Simulation summary

Task: estimate the DFT-r2SCAN result for tetragonal MgBePb2P4 (magnesium beryllium lead phosphide) (I-4).
Answer: elastic tensor component C13 46.45 GPa, elastic tensor component C33 99.57 GPa, elastic tensor component C44 44.14 GPa, VRH Poisson's ratio 0.270, vL (polycrystal) 4.599 km/s and transverse sound velocity vt of the polycrystalline aggregate 2.582 km/s

Task: estimate the DFT-HSE06 result for orthorhombic tellurium dioxide (Ima2) (shear strain of +3% between the [001] and [100] directions).
Answer: computed direct band gap 4.012 eV
In experiments on unstrained TeO2 (alpha-TeO2 (paratellurite), P41212), the smallest direct gap is 3.79 eV (powder, diffuse reflectance spectroscopy).

Q: What does DFT-r2SCAN give for Cr3Al2B2 (Cmmm) (remark: not the ground state)?
A: The net magnetization is 0.5 Bohr magnetons per atom.

Task: estimate the DFT-r2SCAN result for trigonal InAl3SbAs3 (P3m1).
Answer: orientationally averaged effective hole mass (harmonic average) 0.249 m_e, isotropic shear modulus μ (Hill approximation) 35.51 GPa, Young's modulus (Voigt–Reuss–Hill average) 90.07 GPa, elastic tensor component C11 115.9 GPa and elastic tensor component C12 43.25 GPa

Task: estimate the LAK result for trigonal intermetallic Nb4CoPtAl6 (P-3m1).
Answer: DOS near EF (about ±0.4 eV) 0.534 states/eV per atom

Task: estimate the DFT-HSE06 result for trigonal BaIrGeO6 (P312).
Answer: net magnetization 0.3 Bohr magnetons per atom

Task: estimate the DFT-r2SCAN result for triclinic Os2Sb2TeS (P-1) (ε_[010] = -2.4%, uniaxial).
Answer: computed Eg 0.8 eV

Task: estimate the HSE06+D3(BJ) result for tetragonal YCu2Sc2Te2O4 (I4/mmm).
Answer: DOS near EF (about ±0.4 eV) 0.097 states/eV per atom

Q: What does DFT-PBEsol give for tetragonal BaScSnF (barium scandium tin fluoride) (P4/nmm) (remark: doubtful)?
A: The orientationally averaged effective hole mass (harmonic average) is 0.730 m_e.

Task: estimate the DFT (LDA) result for tetragonal intermetallic Mg2Sc2Li (I4/mmm) (keeping the Mg2Sc2Cu lattice).
Answer: DOS near EF (about ±0.2 eV) 1.119 states/eV per atom

Task: estimate the DFT-PBEsol result for tetragonal La2Ni2SnSiP2 (P4mm).
Answer: ΔHf -0.9 eV/atom

Q: What does GW (G0W0 from HSE06) give for monoclinic germane (C2/c)?
A: The computed direct band gap is 3.636 eV and the median photon energy hν for optical transitions is 7.434 eV.

Q: What does DFT-PBEsol give for trigonal Ti3Mo3CN2 (P31m)?
A: The lowest Γ-point phonon frequency excluding acoustic modes (imaginary reported as negative) is 193.9 cm⁻¹.

Task: estimate the DFT (LDA) result for hexagonal germanium carbide (P63/mmc) (ε_[0001] = -3.6%, uniaxial).
Answer: computed Eg 0.0 eV

Task: estimate the HLE17 result for monoclinic carbon dioxide (P21/c).
Answer: computed Eg 7.9 eV

Task: estimate the DFT-PBEsol result for trigonal intermetallic Ti6PdSn (P3).
Answer: average volume per atom 16 Å3/atom

Q: What does DFT-HSE06 give for monoclinic Si2PN3 (P21) (keeping the Ge2PN3 lattice)?
A: The onset energy of strong light absorption (abs. coeff. 10/μm) is 3.427 eV, the R(589 nm) is 21.55 %, the index of refraction at 589 nm is 2.733, the k at 589 nm is 0.000, the index of refraction at 193 nm is 2.536 and the k at 193 nm is 1.653.

Q: What does DFT-PBEsol give for cubic intermetallic WAgCoCu (F-43m) (remark: doubtful)?
A: The DOS near EF (about ±0.2 eV) is 0.964 states/eV per atom and the largest local spin magnetic moment μ_spin is 0.710 μB.

Task: estimate the DFT (LDA) result for cubic BaSrMnSbO6 (F-43m).
Answer: DOS near EF (about ±0.2 eV) 0.155 states/eV per atom, spin polarization near the Fermi level 99.63 % and largest local spin magnetic moment μ_spin 3.466 μB

Q: What does optPBE-vdW give for monoclinic C2Cl6Zn (P21/c) (2 GPa)?
A: The me* is 1.30 m_e.

Q: What does DFT-PBEsol give for BaSrZr2O6 (R3m) (at 10 GPa)?
A: The average volume per atom is 14 Å3/atom.

Q: What does PBEsol+DMFT give for monoclinic Ni3S (nickel sulfide) (C2/m) (10 GPa)?
A: The computed Eg is 0.0 eV.

Q: What does DFT-r2SCAN give for trigonal intermetallic NiAu2InBi (P3m1)?
A: The computed Eg is 0.0 eV.

Q: What does SevenNet-0 (machine-learned potential) give for orthorhombic intermetallic TaMoRuRh5 (Pmm2)?
A: The bulk modulus B is 245 GPa.

Task: estimate the DFT-PBEsol result for La2Ir3CuTl4 (P-4m2).
Answer: average volume per atom 22 Å3/atom

Q: What does TPSS give for tetragonal CaAgSe2 (calcium silver selenide) (P4/mmm)?
A: The ΔHf is -1.0 eV/atom.

Q: What does DFT-HSE06 give for tetragonal Mn7NiN2 (manganese nickel nitride) (P4/mmm) (keeping the Mn7PdN2 lattice) (remark: doubtful)?
A: The net magnetization is 1.3 Bohr magnetons per atom.

Q: What does DFT-r2SCAN give for orthorhombic intermetallic NiAuSn8 (C222) (-3% biaxial strain in (001), no Poisson relaxation) (remark: doubtful)?
A: The E(ε) − E(0) is 23.97 meV per atom.

Task: estimate the DFT-r2SCAN result for hexagonal boron triiodide (P63/m) (6 GPa).
Answer: computed direct band gap 2.300 eV

Q: What does MACE-MPA-0 (machine-learned potential) give for TaCo4Au (F-43m)?
A: The bulk modulus B is 233 GPa.

Task: estimate the DFT-r2SCAN result for tetragonal intermetallic YFeSn (P4/nmm) (keeping the YFeGe lattice).
Answer: spin polarization near the Fermi level -41.69 % and largest local spin magnetic moment μ_spin 2.574 μB

Q: What does DFT-PBEsol give for orthorhombic Zn2GaGe (zinc gallium germanide) (Pmma)?
A: The lowest Γ-point phonon frequency excluding acoustic modes (imaginary reported as negative) is -41.45 cm⁻¹.